First-principles data

crystal	symmetry	theory	result	experiment
Li2Al2Si	I41/amd	r2SCAN	V/N 16.9 Å³/atom	-
Ti3NiH	P42/mmc	r2SCAN	V/N 12.6 Å³/atom	-
LiNbOCl4	C2, #5	r2SCAN+D4	total magnetic moment per atom 0.00 μB/atom	-
Na3AuHg2Pb2	C2/m, #12	r2SCAN	density ρ 8.43 g/cm^3; energy above the convex hull of competing phases 100 meV atom⁻¹; E_coh 1.84 eV atom⁻¹; DOS at EF 0.32 per eV per atom	-
LiMg2TcN4	Pc, #7	r2SCAN	density ρ 3.50 g/cm^3; energy above the convex hull of competing phases -17 meV atom⁻¹; E_coh 4.50 eV atom⁻¹	-
LiAs3O4Cl2	P1, #1	r2SCAN+rVV10	calculated VBM–CBM gap 3.16 eV	-
AgInS2	R-3m	a calculation of effective masses (r2SCAN on HSE06's structure, without spin-orbit coupling)	mh* along the lightest direction 0.36 m0; effective hole mass mh* along the direction of largest mass 0.66 m0; splitting between the top two valence bands at the VBM 2.02 eV; r2SCAN minimum direct CB1–CB2 splitting near the CBM 2.98 eV; closest approach in energy of the top valence band to the next lower band around the VBM 0.10 eV	-
Nd2Ti2O5S2	I4/mmm, #139	HSE06, of the electrons alone, at long wavelengths	refractive index 2.375; linear birefringence 0.005	-
InSCl	Pmmn, #59	HSE06+D3	calculated VBM–CBM gap 2.72 eV	-
TeO2	Fdd2, #43	HSE06	total magnetic moment per atom 0.00 μB/atom	-
KNa2Bi	Fm-3m, #225	HSE06	calculated VBM–CBM gap 0.53 eV	-
TiPd3	P63/mmc, #194	r2SCAN	total magnetic moment per atom 0.00 μB/atom	-
HfBe2	P63/mmc, #194	r2SCAN	energy above the convex hull of competing phases -2 meV atom⁻¹; DOS at EF 0.22 per eV per atom	-
Al23AsO36	P1	HSE06	calculated VBM–CBM gap 4.83 eV	-
Ti2ReIn	Fm-3m, #225	r2SCAN	total magnetic moment per atom 0.00 μB/atom	-
HgPO3Br	P21, #4	HSE06	calculated minimum direct band gap 3.60 eV	-
SnWO4	P213	TASK	calculated min. direct gap minus Eg (TASK mGGA) 0.00 eV	-
Zr3Hg	Pm-3m, #221	r2SCAN	total magnetic moment per atom 0.00 μB/atom	-
BaGeP2S6	P21, #4	r2SCAN+rVV10	density ρ 3.15 g/cm^3; energy above the convex hull of competing phases 38 meV atom⁻¹; E_coh 4.00 eV atom⁻¹	-
InSnSbO6	P312, #149	a calculation of effective masses (r2SCAN on HSE06's structure, without spin-orbit coupling)	mh* along the lightest direction 1.54 m0; effective hole mass mh* along the direction of largest mass 16.05 m0; splitting between the top two valence bands at the VBM 0.48 eV; r2SCAN minimum direct CB1–CB2 splitting near the CBM 4.97 eV; closest approach in energy of the top valence band to the next lower band around the VBM 0.08 eV	-
HfSnN2	R3m, #160	PBE	density ρ 8.45 g/cm^3; energy above the convex hull of competing phases 295 meV atom⁻¹; E_coh 5.66 eV atom⁻¹	-
cubic CsSnCl3	Pm-3m, #221	r2SCAN+rVV10	V/N 33.7 Å³/atom	volume = 33.35 Å³/atom (diffraction)
P2S2BrCl	Pm	r2SCAN+D4	V/N 28.3 Å³/atom	-
Sc16O21	P-1, #2	r2SCAN	density ρ 3.68 g/cm^3; energy above the convex hull of competing phases 42 meV atom⁻¹; E_coh 6.96 eV atom⁻¹	-